Simulation summary

PbSi5N8 [No. 6] / DFT (PBEsol) (remark: doubtful: it includes the strain energy of another functional's geometry) / formation energy per atom -0.70 eV/atom
HfNbTiN3 [No. 156] / DFT (PBE) (remark: doubtful: it includes the strain energy of another functional's geometry) / formation energy per atom -1.44 eV/atom
FePdAs2Se2 [P21], at 10 GPa / PET-OMAD-S (machine-learned potential) / atomic volume 15.6 Å³ per atom
CuCo6 [No. 63] / DFT (PBE) / net magnetic moment μ 1.44 μB per atom
Ba2YBiO6 [Fm-3m], on the lattice of Ba2YNbO6 / r2SCAN meta-GGA / VRH shear modulus G 86.60 GPa / Young's modulus E in the Hill approximation 220.8 GPa / elastic constant C11 319.7 GPa / elastic constant C12 85.13 GPa / elastic constant C44 70.57 GPa
ordered Ge0.1Si0.9 [No. 119], +0.8% uniaxial strain along [100] / GFN1-xTB (tight binding) / me* 0.36 m_e
ordered ZnS0.25Se0.5Te0.25 [No. 38] / Stillinger-Weber (force field) / bulk modulus B 80 GPa
YPd2Si2 [No. 139], on the lattice of YNi2Si2 / DFT (PBEsol) / elastic constant C33 380.9 GPa / elastic constant C44 105.4 GPa / Voigt-Reuss-Hill Poisson ratio ν_VRH 0.357 / longitudinal sound velocity vl (polycrystalline) 6.655 km/s / transverse acoustic velocity vT in polycrystalline form 3.136 km/s / Debye temperature ΘD from the average sound velocity 430.4 K
CuAu-ordered GaAs0.5P0.5 / HSE06 hybrid DFT / calculated bandgap 1.81 eV [experiment: GaAs0.5P0.5 (alloy, F-43m): band gap 2.0 eV (300 K)]
NbAsI [Cm] / DFT (PBE) / d_min(Nb–first shell) 2.464 Å / largest Nb–ligand distance in the first coordination shell 3.160 Å
W3MoIr2Cu2 [Pm], -3% biaxial strain in the (010) plane / DFT (PBEsol) / density of states N(E) averaged over approximately EF ± 0.2 eV 0.688 states/eV per atom / total energy per atom referenced to zero strain 52.20 meV/atom / direction-averaged in-plane stress σip (positive for tension) -20.78 GPa
CaCd2ZnO4 [No. 156] / DFT (PBE) / direction-averaged hole mass mh (harmonic mean) 0.878 m_e